hybrid DFT (HSE06) predicts that LaLuAl2O6 (P-3m1) (at 5 GPa) has a calculated electronic band gap of 5.18 eV.
HSE06+D3 gives Lu2S3 (R-3m) (+1% biaxial strain in the (0001) plane) a calculated electronic band gap of 3.15 eV. As measured, unstrained Lu2S3 (corundum, R-3c) has a band gap of 3.18 eV.
r2SCAN+D3(BJ) gives C4H9NO2Se (P-1) (-0.5% uniaxial strain along [010]) a calculated electronic band gap of 4.26 eV.
evGW0@r2SCAN gives Ag2InF5 (Cmcm) (+1% biaxial strain in the (010) plane, other dimensions held) a calculated electronic band gap of 4.34 eV.
vdW-DF-C09 predicts that Sc6PAs5 (C2/m) has a calculated electronic band gap of 0.00 eV.
SG4 gives Cu3Sn (P63/mmc) a calculated electronic band gap of 0.00 eV. As measured, Cu3Sn (phase not stated) has a band gap of 0 eV (a metal, no gap).
MS1 gives NbPt2SSe5 (P3m1) (at 2 GPa) a calculated electronic band gap of 0.00 eV.
rVV10 gives LiH4PCO3 (P21/c) a calculated electronic band gap of 5.43 eV.
DFT (r2SCAN) predicts that La3Ni2O6 (I4/mmm) (+2.4% biaxial strain in the (001) plane) has a calculated electronic band gap of 0.00 eV.
GFN1-xTB (tight binding) gives anatase titanium(IV) oxide a calculated electronic band gap of 1.72 eV. Experimentally, it has a band gap of 3.2 eV (anatase).
DFT (r2SCAN) predicts that CuNiO2 (Pmmm) (+1% uniaxial strain along [010]) has a calculated electronic band gap of 0.00 eV. As measured, CuNiO2 (phase not stated) has a band gap of 2.4 eV (sol-gel film on p-Si).
DFT (r2SCAN) predicts that GeC (germanium carbide) (P3m1) has a calculated electronic band gap of 2.23 eV.
optB88-vdW gives MgCdGe2As4 (C2) (C2 order) a calculated electronic band gap of 0.15 eV.
MS-PBEl predicts that Ti5Al2C3 (R-3m) (+2% biaxial strain in the (11-20) plane) has a calculated electronic band gap of 0.00 eV.
WC predicts that Zr5S4 (I4/m) has a calculated electronic band gap of 0.00 eV.
DFT (PBEsol) predicts that Cd2SnHg3Te6 (Cm) (at 4 GPa) has a calculated electronic band gap of 0.00 eV.
DFT (r2SCAN) predicts that Ni7PtSn8 (P-3m1) (-2.25% uniaxial strain along [1-100]) has a calculated electronic band gap of 0.00 eV.
rVV10 predicts that C4N5Te3 (P-1) (at 4.5 GPa) has a calculated electronic band gap of 0.00 eV.
DFT (r2SCAN) predicts that TiNiGe (P-62m) (at 10 GPa) has a calculated electronic band gap of 0.00 eV.
DD-r2SCANH predicts that Mg2SeS (P-4m2) (-3% uniaxial strain along [100], other dimensions held) has a calculated electronic band gap of 4.69 eV.
DFT (LDA) gives AgCdAlTe3 (Cm) a calculated electronic band gap of 0.35 eV.
B3LYP predicts that BeHg3Te4 (P-4m2) has a calculated electronic band gap of 0.81 eV.
SOGGA11 gives Mg2ScPd9 (R-3m) (at 16 GPa) a calculated electronic band gap of 0.00 eV.
r2SCAN+rVV10 predicts that P (elemental phosphorus) (Pa-3) has a calculated electronic band gap of 1.72 eV. When P (black phosphorus) is measured, the band gap is 0.3 eV (layered).
HISS gives MoRu (Pm-3m) a calculated electronic band gap of 0.00 eV. When Mo0.5Ru0.5 (alloy) is measured, the band gap is 0 eV (a metal, no gap).
hybrid DFT (HSE06) gives CsRb2RhO4 (I-4m2) a calculated electronic band gap of 1.31 eV.
hybrid DFT (HSE06) gives CuAlBr4 (I-4) (on the lattice of CuGaBr4) a calculated electronic band gap of 4.17 eV. Measurements on unstrained CuAlBr4 (P-42c) find an optical gap of 4.39 eV (powder, diffuse reflectance onset).
HISS+SOC predicts that NiPtBi3 (P21/m) (at 2 GPa) has a calculated electronic band gap of 0.00 eV.
hybrid DFT (HSE06) predicts that Cs2ScBr5 (P4/mmm) has a calculated electronic band gap of 4.18 eV.
TASK gives Hf2NbSe2Te4 (P3m1) (+4.5% biaxial strain in the (0001) plane) a calculated electronic band gap of 0.00 eV.
hybrid DFT (HSE06) predicts that BaSrZn6In (P-3m1) (P-3m1 order with 0% unlike pairs) has a calculated electronic band gap of 0.00 eV.
HSE06+D3(BJ) predicts that 1T-silicon ditelluride (P-3m1) (+2.4% uniaxial strain along [1-100], other dimensions held) has a calculated electronic band gap of 0.00 eV.